Calculated properties

crystal  symmetry  theory  result  observed
ErFe3N4  Cmc21  DFT (r2SCAN)  E_f -0.5 eV/atom  -
Ba1 Cu1 Fe1 O5 Y1  No. 99  r²SCAN+U  mass density 6.10 g/cc; E_hull (compound itself excluded from the hull) -1 meV/atom  -
Co1 Ni3 O4  No. 139  hybrid DFT (HSE06)  computed E_gap 4.0 eV  -
KCoO2  I-42d  DFT (r2SCAN)  mean atomic volume 15 Å^3/atom  KCoO2 (P4/nmm): volume 14.36 Å³/atom (diffraction)
As2 Ni2 Sr1  No. 139  DFT (r2SCAN)  net spin moment 0.0 Bohr magnetons per atom  -
Mn3 Mo1 O6  No. 148  DFT (r2SCAN)  shear modulus 50 GPa; Young modulus 134 GPa  -
B2 Ru3 Ti1  No. 8  DFT (r2SCAN)  mean atomic volume 11 Å^3/atom  -
NaFeSe2  C2/c  hybrid DFT (HSE06)  computed E_gap 1.7 eV  -